DFT results

Formula, Symmetry, Case, Theory, Remark, Result, experiment
rutile TiO₂, "P4₂/mnm, no. 136", under 3 GPa pressure, LDA, -, hole eff. mass (directional harmonic avg.) 2.523 m_e, "TiO2 (anatase, I41/amd) at ambient pressure: hole mass 0.8 m_e"
AgAlTe2, I-42d, +3% uniaxial strain along [100], HSE06, -, theoretical energy gap 2.06 eV, unstrained AgAlTe2 (I-42d): band gap 2.35 eV
ZnTh₂, "I4/mcm, no. 140", -, PET-OMat-S (machine-learned potential), -, GH 25.36 GPa; Hill Young's modulus EH 67.57 GPa; C11 105.6 GPa; C12 57.51 GPa; C13 45.59 GPa; C33 98.01 GPa, -
4H-Ge, -, "(0001) biaxial strain, ε = +1%", r2SCAN, without LO-TO splitting, highest optical phonon frequency at Γ 292 cm⁻¹, "unstrained Ge (diamond, Fd-3m): highest zone-centre phonon 300.6 cm⁻¹ (Raman)"
ZnCdTe₂, "P3m1, no. 156", -, PET-OMat-S (machine-learned potential), -, formation energy per atom -0.45 eV per atom, -
FeB-type TiSi, -, -, PET-OMat-S (machine-learned potential), -, mean atomic volume 14.9 Å³ per atom, -
GaCaGeH, "P3m1, no. 156", "(0001) biaxial strain, ε = +2%", PET-OMAD-S (machine-learned potential), without LO-TO splitting, highest optical phonon frequency at Γ 1192 cm⁻¹, -
AgLiCO₃, "P2₁, no. 4", ordered P21 structure with 67% unlike-atom pairs, PBEsol, -, mean atomic volume 11.3 Å³ per atom, -